How well do first-principles methods describe C6H10N2O2 (P-1)?

### Volume
| source | value | notes |
|---|---|---|
| experiment | 8.37 Å³/atom | diffraction |
| r²SCAN+rVV10 | 7.94 Å³/atom | calculated |